Formula & Symmetry & Case & Theory & Remark & Result & experiment \\
\hline
RbSbSr & P4/nmm & - & DFT (r2SCAN) & - & formation enthalpy -0.96 eV/atom & - \\
Cu2TeCl6 & R-3 & sheet, 2 layers & HSE06+D3 & - & theoretical band gap E_g 2.88 eV & - \\
Pb₇S₂Se₅ & C2/m & - & DFT (r2SCAN) & - & lattice parameter a 7.493 Å; b-axis length 4.328 Å; lattice constant c 24.86 Å & - \\
rutile-type IrO₂ & - & Be substituting for Ir, 1 of 8 replaced & MS2 & - & D(E) averaged from about 0.4 eV below to about 0.4 eV above E_F 0.433 states/eV per atom & - \\
chalcopyrite MgP₂Si & I4̄2d & - & hybrid DFT (HSE06) & - & theoretical largest eigenvalue gap in the neighborhood of the Fermi level 2.012 eV; theoretical gap between the highest occupied and lowest unoccupied levels 2.012 eV & band gap = 2.34 eV (chalcopyrite, UV-vis-NIR transmittance) \\
ordered NbAs₀.₅P₀.₅ & Pc & neutral F interstitial, 32-atom cell, μ_i = μ_i(pure element) & DFT (r2SCAN) & - & energy of formation -1.52 eV & - \\
AsScTe & Pnma & - & MACE-MPA-0 (machine-learned potential) & - & lowest optical phonon frequency at Γ (imaginary shown as negative) 68.76 cm-1 & - \\
Al₄Au₃Ca₂Mg & P4̄m2 & neutral H interstitial, 30 atoms per supercell & HISS & - & D(E) averaged from about 0.4 eV below to about 0.4 eV above E_F 0.378 states/eV per atom & - \\
Ag₂Al₂Co & I4mm & In substituting for Al (12-fold site), 1 of 10 replaced & DFT (r2SCAN) & - & D(E) averaged from about 0.4 eV below to about 0.4 eV above E_F 0.375 states/eV per atom; spin polarisation near the Fermi level -20.23 %; net μ_spin per cell 5.689 Bohr magnetons; largest local magnetic moment (spin contribution) 1.289 Bohr magnetons & - \\
orthorhombic O₄PV & Cmcm & neutral vanadium vacancy, 36 atoms per supercell & DFT (r2SCAN) & not the ground state & mean radial shift ⟨Δr⟩ of the defect's first neighbours (negative if inward) 0.273 Å; max. displacement of host atoms 0.444 Å & - \\
Ni3In & P63/mmc & Si substituting for In, 1 in 6 & DFT (PBEsol) & doubtful & net μ_spin per cell 1.876 Bohr magnetons & - \\
Ca2MgSe3 & Immm & S substituting for Se (site 2 of 2), 1 in 15 & PET-OMat-S+D3(BJ) (machine-learned potential) & - & substitution energy -0.44 eV & - \\
Mo₅Nb₆Rh & C2/m & neutral Mo vacancy (site 3 of 3), 24 atoms per supercell & DFT (PBEsol) & - & D(E) averaged from about 0.4 eV below to about 0.4 eV above E_F 0.685 states/eV per atom & - \\
BaGa₆Pd & P4/mmm & neutral antisite Ga on the Pd sublattice, 32-atom cell, μ_i = μ_i(pure element) & DFT (PBEsol) & - & energy of formation 1.22 eV & - \\
Au₃Sb₂ & - & thin (0001)-oriented layer, film thickness ~8 Å & hybrid DFT (HSE06) & - & theoretical band gap E_g 0.00 eV & - \\
Al₂Pt₃Sc & P6₃/mmc & (101̄0)-oriented surface, 11.1 Å thin film & DFT (LDA) & doubtful: it includes the strain energy of another functional's geometry & surface energy per unit area 2.33 J/m² & - \\